| Formula | Space group | Case | measured | Functional | Computed band gap Eg [eV] |
|---|---|---|---|---|---|
| GaAl2N3 | C222, orthorhombic | 5 GPa | GaAl2N3 (alloy, P63mc): band gap 4.87 eV (film, optical transmittance and reflectance) | LAK | 4.38 |
| nickel oxide | R-3m, rhombohedral | - | band gap 4.0 eV (powder, O K-edge x-ray emission and absorption) | HSE06 | 4.54 |
| TiHfO4 | Cmmm, orthorhombic | +1.6% (001) biaxial strain | TiHfO4 (orthorhombic, Pbcn): optical gap 3.42 eV (nanostructure, nanocrystalline sputtered film, allowed indirect transition, optical transmission) | GW (G0W0@PBE) | 3.71 |
| ScAlBN3 | P3m1, trigonal | - | - | HSEsol | 3.72 |
| La2ScInO6 | P21/c, monoclinic | sheared by +2.25% between the [010] and [001] axes | - | LAK | 4.45 |
| BeCd3O4 | Cm, monoclinic | - | - | LDA | 0.17 |
| Ir3Se8 | R-3, rhombohedral | - | - | PBEsol | 0.00 |
| Cd3Mg3S4Se2 | P3m1 | - | - | HSE06@PBE | 2.06 |